First-principles data

Q: What does PET-OMat-S+D3(BJ) (machine-learned potential) give for BAlN2 in Cm, no. 8?
A: The volume per atom is 8.1 Å^3/atom.

Task: estimate the r2SCAN meta-GGA result for HgIn5 in P-6m2.
Answer: volume per atom 26.2 Å^3/atom

Task: estimate the PET-MAD-S 1.6 (machine-learned potential) result for Al3In2BN6 in Cm, no. 8.
Answer: volume per atom 11.2 Å^3/atom

Q: What does r2SCAN meta-GGA give for LaAsP2 in C2/m, no. 12 (-1.5% isotropic strain within the (010) plane)?
A: The volume per atom is 21.2 Å^3/atom.

Q: What does DFT (PBEsol) give for B20 manganese monosilicide?
A: The volume per atom is 11.2 Å^3/atom.
As measured, it has a volume of 11.82 Å³/atom (diffraction).

Q: What does DFT (PBEsol) give for PbMgLi2 in P63/mmc, no. 194?
A: The volume per atom is 22.1 Å^3/atom.
When PbMgLi2 (Fm-3m) is measured, the volume is 19.49 Å³/atom (diffraction).

Task: estimate the PBE+U result for Ni3FeCa2O8 in Pc, no. 7.
Answer: volume per atom 11.8 Å^3/atom

Task: estimate the DFT (PBE) result for BaCuH3 in Pm-3m, no. 221.
Answer: volume per atom 12.2 Å^3/atom

Task: estimate the EAM (force field) result for Fe2CoNi in Pmmm (+1% biaxial strain in the (100) plane).
Answer: volume per atom 11.5 Å^3/atom

Task: estimate the PET-OMAD-S (machine-learned potential) result for Al2BP3 in P3m1.
Answer: volume per atom 17.4 Å^3/atom

Task: estimate the DFT (PBEsol) result for LuSbAs in C2, no. 5 (-3% strain applied along the [010] axis).
Answer: volume per atom 22.7 Å^3/atom

Q: What does DFT (PBE) give for vacancy-ordered double perovskite cesium hafnium chloride?
A: The volume per atom is 34.7 Å^3/atom.

Task: estimate the PBE+U result for Fe2K4O5 in P21/c, no. 14.
Answer: volume per atom 17.5 Å^3/atom

Q: What does DFT (PBEsol) give for Sn4Cu3Ag7Pd2 in Pm, no. 6 (-2.4% strain applied along the [001] axis)?
A: The volume per atom is 16.6 Å^3/atom.

Q: What does PET-MAD-S 1.6 (machine-learned potential) give for AuK2As in Cmcm, no. 63?
A: The volume per atom is 29.5 Å^3/atom.

Q: What does CHGNet 0.3.0 (machine-learned potential) give for BST50 in P4/mmm, no. 123 (-1.2% isotropic strain within the (100) plane)?
A: The volume per atom is 12.5 Å^3/atom.

Q: What does DFT (PBEsol) give for In2Sc3Y2N7 in R3m, no. 160 (-1% isotropic strain within the (0001) plane)?
A: The volume per atom is 12.3 Å^3/atom.

Task: estimate the GFN1-xTB (tight binding) result for hcp iridium in P63/mmc, no. 194.
Answer: volume per atom 15.4 Å^3/atom
In the lab, Ir (Fm-3m) shows a volume of 14.15 Å³/atom (diffraction).

Q: What does revPBE give for ScAlN2 in P4/mmm (+1.2% biaxial strain in the (100) plane)?
A: The volume per atom is 10.5 Å^3/atom.

Task: estimate the DFT (PBE) result for K5NaS3 in P-62m.
Answer: volume per atom 33.8 Å^3/atom

Task: estimate the DFT (PBEsol) result for AuPdIn in F-43m.
Answer: volume per atom 20.4 Å^3/atom

Q: What does MACE-MPA-0 (machine-learned potential) give for Pt2Si3 in P63/mmc, no. 194?
A: The volume per atom is 16.0 Å^3/atom.

Q: What does r2SCAN meta-GGA give for ScAg2Mg in Fm-3m, no. 225?
A: The volume per atom is 18.9 Å^3/atom.

Task: estimate the SevenNet-0 (machine-learned potential) result for WSi3C4 in P3m1 (+0.75% biaxial strain in the (0001) plane).
Answer: volume per atom 11.1 Å^3/atom